Computed values

rhombohedral NbSi₃C₄ (No. 160)
functional: DFT (r2SCAN)
volume: 11 Å³ per atom

tetragonal perovskite potassium niobium oxide
functional: DFT (r2SCAN)
formation energy: -2.8 eV per atom
measured: KNbO3 (orthorhombic perovskite, Amm2): formation enthalpy -1336 kJ/mol (powder, 298 K, oxide melt solution calorimetry with thermochemical cycle)

La2Ni2AsP (P-6m2)
functional: MACE-MPA-0 (machine-learned potential)
lowest optical phonon at the zone centre (negative if imaginary): 82.53 cm⁻¹

tetragonal Sc₄CS₃ (No. 139)
functional: DFT (PBEsol)
volume: 16 Å³ per atom

tetragonal lanthanum disilicide (LaSi₂) (No. 141), cell parameters taken from YSi₂
functional: DFT (r2SCAN)
density of states within about 0.2 eV of the Fermi level: 0.395 states/eV per atom

rhombohedral ordered In₀.₂₅Ga₀.₇₅As₀.₅Sb₀.₅ (No. 160), biaxially strained by +3% in the (11-20) plane
functional: hybrid DFT (HSE06)
energy relative to the unstrained cell: 18.55 meV/atom
mean in-plane stress, positive in tension: 3.274 GPa

rhombohedral PdAgO₂ (No. 166)
functional: DFT (PBEsol)
volume: 13 Å³ per atom

orthorhombic LaRhPdAu (No. 47)
functional: PET-OMAD-S (machine-learned potential)
shear modulus (Hill average): 46.48 GPa
Young's modulus (Hill average): 123.7 GPa
Poisson's ratio (Hill average): 0.331
longitudinal speed of sound in a polycrystal: 3.873 km/s
transverse speed of sound in a polycrystal: 1.947 km/s
elastic Debye temperature: 246.0 K

tetragonal ordered Hf₀.₅Zr₁.₅Pt (No. 99)
functional: DFT (r2SCAN)
remark: without LO-TO splitting
highest zone-center phonon: 226 cm⁻¹

tetragonal ScZrCoZn (No. 99)
functional: PBEsol+DMFT
largest lasting moment of a d shell in the paramagnet: 0.462 μB
largest instantaneous moment of a d shell: 1.496 μB
mass enhancement of the quasiparticles: 1.361

trigonal CdZn₂Se₃ (No. 157)
functional: HSEsol
calculated smallest direct gap: 1.843 eV

B19 TiPt (Pmma), -1% biaxial strain in the (001) plane
functional: hybrid DFT (HSE06)
remark: without LO-TO splitting
highest zone-center phonon: 274 cm⁻¹